DFT results

When beta-GaSe in P63/mmc (-0.5% uniaxial strain along [0001]) is calculated with LDA (VWN), the calculated min. direct gap is 0.760 eV. Experiment gives unstrained GaSe (P63/mmc) a smallest direct gap of 1.97 eV (powder, diffuse reflectance).